formula & space group & system & method & remark & result & experiment \\
\hline
H2HgF4 & C2/m & at 1.5 GPa & HSE06+D3 & doubtful: two programs disagree under rVV10 & computed direct band gap 4.581 eV & - \\
TiMo2Si2C5 & P3m1 & - & r2SCAN & - & electronic density of states near the Fermi level (within about 0.2 eV) 0.348 states/eV per atom & - \\
CaCuAgSi2 & I-4m2 & - & r2SCAN & - & c-axis resistivity scaling figure of merit (ρ$_{0λ}$) 11.87 10⁻¹⁶ Ω m² & - \\
ZrPd & P4/nmm & - & AM05 & doubtful & avg. Fermi velocity v$_{F}$ 2.845 10⁵ m/s & - \\
Ta$_{2}$V & I4/mmm & - & r2SCAN & - & C13 160.6 GPa; C33 275.3 GPa; C44 52.27 GPa; Poisson's ratio ν$_{H}$ in the Hill approximation 0.375; longitudinal wave velocity of the polycrystalline aggregate 4.422 km/s; speed of sound (shear waves, polycrystal) 1.975 km/s & - \\
SrZrPd$_{2}$ & P4/mmm & -1.5% biaxial strain in the (001) plane, other dimensions held & MN12-SX & - & electronic density of states near the Fermi level (within about 0.2 eV) 0.527 states/eV per atom & - \\
Li$_{2}$TiTeO$_{6}$ & R3 & - & MACE-MPA-0 (machine-learned potential) & - & bulk elastic modulus 73 GPa & - \\
CdI2-type silicon disulfide & - & -1% uniaxial strain along [11-20] & HSE06+D3 & - & atomic volume 18.2 A^3/atom & unstrained SiS2 (I-42d): volume 21.34 Å³/atom (diffraction) \\
MoRhP & P$\bar{6}$2m & - & PBEsol & - & room-temperature resistivity 73.9 uOhm cm & - \\
Zn$_{4}$VPN$_{6}$ & Cm & - & HSE06 & - & atomic volume 11.0 A^3/atom & - \\
K$_{3}$RbBeAs$_{2}$ & R3m & - & r2SCAN & - & lowest zone-centre optic mode frequency (negative when imaginary) 40.29 cm⁻¹; average high-frequency dielectric constant 4.220; static refractive index n(0) averaged over directions 2.054 & - \\
SnPb$_{4}$Se$_{2}$Te$_{3}$ & R3m & - & HISS & - & computed energy gap 0.75 eV & - \\
Mn$_{2}$CoSn & F$\bar{4}$3m & - & MACE-MPA-0 (machine-learned potential) & - & atomic volume 13.8 A^3/atom & - \\
Hf$_{2}$NiGa & P4/mmm & - & PBEsol & - & formation energy from the elements -0.41 eV/atom & - \\
potassium tetrachlorozincate & I4/mmm & on the lattice of Rb2ZnCl4 & PBEsol & - & lowest zone-centre optic mode frequency (negative when imaginary) 49.45 cm⁻¹ & - \\
Hf$_{2}$V$_{3}$Ni & R$\bar{3}$m & on the lattice of Ta2V3Ni & PBEsol & - & lowest zone-centre optic mode frequency (negative when imaginary) 133.3 cm⁻¹ & - \\
KAuF6 & R-3 & - & vdW-DF-C09 & - & computed energy gap 1.78 eV & - \\
In3Al2P4Sb & R3m & +1.5% biaxial strain in the (0001) plane & PBEsol & - & electronic density of states near the Fermi level (within about 0.2 eV) 0.043 states/eV per atom; energy relative to the unstrained structure 4.222 meV per atom; mean in-plane normal stress in the tension-positive convention 1.833 GPa & - \\
ordered Cs$_{0.25}$Rb$_{0.75}$CaAs$_{0.5}$Sb$_{0.5}$ & I4mm & - & HSE06 & - & computed energy gap 2.08 eV & - \\
L10 CoPt & P4/mmm & +2.4% uniaxial strain along [110] & MEAM (force field) & - & energy relative to the unstrained structure 3.512 meV per atom; uniaxial tensile stress (negative in compression) 3.556 GPa & - \\
ordered Hf$_{0.5}$Ti$_{0.5}$Fe$_{2}$ & F$\bar{4}$3m & - & SevenNet-0 (machine-learned potential) & - & atomic volume 13.7 A^3/atom & - \\
ordered Sn$_{2.5}$Si$_{1.5}$C & R3m & - & LDA & doubtful: it includes the strain energy of another functional's geometry & formation energy from the elements 0.52 eV/atom & - \\
Na$_{2}$AgCl$_{3}$ & Immm & - & r²SCAN+rVV10 & - & directionally averaged hole effective mass (harmonic mean) 1.444 m0 & - \\
Zr$_{3}$V$_{3}$SiAs$_{2}$ & P$\bar{6}$2m & - & PBEsol+SOC & - & magnetization M 0.37 μ_B/atom & - \\